DFT results

Within PBEsol, TiTaAlC (P-3m1) is found to have an average volume per atom of 13.9 Å³ per atom.
Within PET-MAD-S 1.6 (machine-learned potential), skutterudite LaRu4P12 (-1% uniaxial strain along [001]) is found to have an average volume per atom of 15.5 Å³ per atom.
In2Ga4As5Sb (P3m1) (+1% uniaxial strain along [11-20]) was studied in PBE, where its average volume per atom equals 27.4 Å³ per atom.
Within PET-OMat-S (machine-learned potential), strontium cobalt arsenide (SrCo2As2) (I4/mmm) is found to have an average volume per atom of 18.3 Å³ per atom.
Within PET-MAD-S 1.6 (machine-learned potential), ordered InCl0.75Br0.25 (P4/mmm) (at 4.5 GPa) is found to have an average volume per atom of 25.3 Å³ per atom.
NbSiC2 (P3m1) (+1.2% biaxial strain in the (11-20) plane) was studied in PET-OMat-S (machine-learned potential), where its average volume per atom equals 12.6 Å³ per atom.
La2TiAlSe6 (P4/mmm) was studied in PBE, where its average volume per atom equals 24.4 Å³ per atom.
WMoIrPt (Pmm2) (-1% uniaxial strain along [001]) was studied in SCAN, where its average volume per atom equals 14.4 Å³ per atom.
Within PBE, ordered Ge0.25Si0.75 (P3m1) (+1.2% biaxial strain in the (0001) plane) is found to have an average volume per atom of 21.6 Å³ per atom.
Within LDA, γ-copper(I) iodide is found to have an average volume per atom of 25.3 Å³ per atom. Experiment gives CuI (F-43m) a volume of 27.74 Å³/atom (diffraction).
Within PBEsol, Sn2C3Si3 (Cm) (+2.25% uniaxial strain along [001]) is found to have an average volume per atom of 15.2 Å³ per atom.
intermetallic MnFePd2 (I-4m2) was studied in PET-OMat-S (machine-learned potential) (remark: not the ground state), where its average volume per atom equals 14.4 Å³ per atom.
HgBe3S2Se2 (Pmm2) (+1% biaxial strain in the (010) plane) was studied in PBEsol, where its average volume per atom equals 18.3 Å³ per atom.
Within PBEsol, intermetallic HfZrW2Cr2 (Imm2) (+0.8% uniaxial strain along [010]) is found to have an average volume per atom of 16.3 Å³ per atom.
Mg4ZrSnO8 (P2/m) (+4.5% biaxial strain in the (001) plane) was studied in r2SCAN, where its average volume per atom equals 11.9 Å³ per atom.
ordered AlAs0.5Sb0.5 (P3m1) (+4.5% uniaxial strain along [1-100]) was studied in WC, where its average volume per atom equals 26.5 Å³ per atom.